Computed values

* Hg3Zn3SeS3Te2 (Cm): r2SCAN+D3(BJ) volume 26 Å³/atom
* RbK3S2 (P-4m2), on the lattice of CsK3S2: AM05 calculated smallest direct gap 2.376 eV
* KNO3-III, +0.5% biaxial strain in the (10-10) plane: r2SCAN meta-GGA calculated smallest direct gap 3.523 eV
* BaS (R3m), on the lattice of SrS: HSE06 hybrid DFT calculated band gap 2.9 eV [lab value: unstrained BaS (Fm-3m): optical gap = 3.88 eV (at an unstated temperature)]
* Ca2PBr (R-3m): DFT-LDA bulk modulus 43 GPa
* Cd3Hg2STe4 (R3m): r2SCAN meta-GGA (remark: doubtful: the gap is so narrow that the bands may be inverted) electron effective mass 0.03 m_e
* CuAl2-type CuIn2: DFT (PBEsol) lowest optical phonon at the zone centre (negative if imaginary) 73.55 cm⁻¹
* TiSb2 (P4/nmm): vdW-DF-cx volume 22 Å³/atom [lab value: TiSb2 (I4/mcm): volume = 21.51 Å³/atom (293 K, diffraction)]